First-principles data

| formula | symmetry | functional | result | experiment |
|---|---|---|---|---|
| Bi2O3 | Pnma | r2SCAN+rVV10 | atomic volume 17.4 Å^3/atom | Bi2O3 (P-421c): volume 16.91 Å³/atom (diffraction) |
| cobalt aluminum sulfide (Co2Al2S5) | #26 | r2SCAN+rVV10 | total magnetic moment per atom 0.00 Bohr magnetons per atom | - |